Simulation summary

InAg$_{2}$RhLa$_{4}$ in R$\bar{3}$m, #166 was studied in r²SCAN, where its ΔE$_{f}$ equals -0.52 eV per atom.
Within GGA-PBEsol, In$_{2}$YRbBr$_{6}$ in R3, #146 (-0.8% biaxial strain in the (10-10) plane) is found to have a strain-induced change in total energy of 0.134 meV/atom and an avg. in-plane stress (+ = tension) of -0.050 GPa.
octahydridosilsesquioxane (Si$_{2}$O$_{3}$H$_{2}$) was studied in r2SCAN+D3(BJ), where its calculated band gap E$_{g}$ equals 6.89 eV.
Within vdW-DF-C09, Sr2IrPt3Al4 in P-4m2 is found to have a mean atomic volume of 19.3 Å^3/atom.
Within SevenNet-l3i5 (machine-learned potential), perovskite-type Mn$_{4}$C in Pm$\bar{3}$m, #221 is found to have a polycrystalline shear modulus in the Voigt-Reuss-Hill approximation of 69.77 GPa, an E$_{VRH}$ of 165.5 GPa, an elastic stiffness coefficient c$_{11}$ of 313.1 GPa, an elastic stiffness coefficient c$_{12}$ of -24.67 GPa, an elastic stiffness coefficient c$_{44}$ of 34.86 GPa and a Poisson's ratio (Voigt–Reuss–Hill average) of 0.186.
Within GGA-PBEsol, ordered Zr$_{2}$CTe$_{0.5}$Se$_{0.5}$ in P$\bar{6}$m2, #187 is found to have an elastic stiffness coefficient c$_{33}$ of 293.0 GPa, an elastic stiffness coefficient c$_{44}$ of 130.8 GPa, a Poisson's ratio (Voigt–Reuss–Hill average) of 0.221, a longitudinal wave velocity of the polycrystalline aggregate of 6.385 km/s, a S-wave velocity of the polycrystalline material of 3.821 km/s and a Debye temperature from elastic constants of 491.6 K.
Within SevenNet-l3i5 (machine-learned potential), CoRh2Se4 in C2/m is found to have a mean atomic volume of 17.9 Å^3/atom.
Within GGA-PBEsol, ZrTaSr$_{2}$O$_{6}$ in R$\bar{3}$, #148 is found to have a ΔE$_{f}$ of -3.16 eV per atom.
CuCrTe2 in R-3m was studied in r²SCAN, where its mass density equals 5.594 g/cm3, its mean nearest-neighbour distance equals 2.509 Å, its unit-cell parameter a equals 4.049 Å, its cell parameter along the c axis equals 23.25 Å and its average nearest-neighbor distance at the 2-coordinate Cu site equals 2.429 Å.
Within GGA-PBEsol, U$_{3}$Si$_{2}$B$_{2}$ in I4/mmm, #139 is found to have a net magnetic moment μ of 0.16 μB per atom.
Rh7Li in Fm-3m was studied in GGA-PBEsol, where its average DOS within approximately ±0.2 eV of the Fermi level equals 1.131 states/eV per atom, its polycrystalline shear modulus in the Voigt-Reuss-Hill approximation equals 137.7 GPa, its E$_{VRH}$ equals 349.6 GPa, its elastic stiffness coefficient c$_{11}$ equals 370.4 GPa, its elastic stiffness coefficient c$_{12}$ equals 193.3 GPa and its elastic stiffness coefficient c$_{44}$ equals 185.2 GPa.
Within DFT-LDA, Ga$_{2}$V$_{6}$C in I4/mmm, #139 (+1.5% biaxial strain in the (100) plane) (remark: doubtful: the cells may differ in a second way, such as a distortion that only some of them made, so their differences needn't come from the stated change) is found to have an average DOS within approximately ±0.2 eV of the Fermi level of 0.755 states/eV per atom.
Within HSE, KCsSe in P4/nmm, #129 is found to have a calculated band gap E$_{g}$ of 2.90 eV.
Within SevenNet-0 (machine-learned potential), Fe4CoSn2 in R-3m is found to have a mean atomic volume of 14.0 Å^3/atom.
Within r²SCAN, Y$_{2}$C electride in R$\bar{3}$m, #166 (+2.25% shear strain between [11-20] and [0001]) is found to have a mean nearest-neighbour distance of 2.484 Å, a shortest C–X distance (X in the first shell) of 2.484 Å and a maximum distance from C to its first-shell neighbors of 2.490 Å.
tetragonal PbCsBr$_{3}$ (-3% uniaxial strain along [001]) was studied in B3LYP, where its calculated smallest direct gap equals 3.173 eV.
Ag$_{3}$Ni in I4/mmm, #139 was studied in r²SCAN (remark: doubtful), where its mean nearest-neighbour distance equals 2.791 Å and its average nearest-neighbor distance at the 12-coordinate Ag site equals 2.800 Å.
Within r²SCAN, ZnCo$_{2}$W in P4/mmm, #123 (-2.4% biaxial strain in the (001) plane) is found to have an average DOS within approximately ±0.2 eV of the Fermi level of 0.629 states/eV per atom, a Fermi velocity averaged over the Fermi surface of 4.446 10⁵ m/s and an avg. in-plane stress (+ = tension) of -7.898 GPa.
Within r²SCAN, Ti2NbCo4Ge4 in Immm (+1.5% biaxial strain in the (010) plane, other dimensions held) is found to have an average DOS within approximately ±0.4 eV of the Fermi level of 0.710 states/eV per atom, a strain-induced change in total energy of 8.032 meV/atom and an avg. in-plane stress (+ = tension) of 6.269 GPa.
Cu$_{2}$GeSe$_{3}$ in Cc, #9 was studied in r²SCAN, where its mean atomic volume equals 21.6 Å^3/atom. When it is measured, the volume is 21.48 Å³/atom (293 K, diffraction).
Rb2MnCl6 in Fm-3m (spins tetrahedral) was studied in HSE, where its highest spin moment of any atom equals 3.260 μ_B.
ZnRhMg$_{5}$ in P4/mmm, #123 was studied in r²SCAN, where its elastic stiffness coefficient c$_{33}$ equals 71.27 GPa, its elastic stiffness coefficient c$_{44}$ equals 35.38 GPa, its Poisson's ratio (Voigt–Reuss–Hill average) equals 0.288, its longitudinal wave velocity of the polycrystalline aggregate equals 5.150 km/s, its S-wave velocity of the polycrystalline material equals 2.809 km/s and its Debye temperature from elastic constants equals 346.4 K.
C$_{20}$H$_{8}$S$_{2}$ in P2$_{1}$/c, #14 (at 3 GPa) was studied in PET-OMAD-S+D3(BJ) (machine-learned potential) (remark: doubtful: it relaxed to a cell whose proportions differ from the given one's by over 8%; without LO-TO splitting), where its highest-frequency Γ mode without LO–TO splitting equals 3128 cm^-1.
ordered CsCaP$_{0.5}$As$_{0.5}$ in I$\bar{4}$m2, #119 was studied in GGA-PBEsol, where its ΔE$_{f}$ equals -0.85 eV per atom.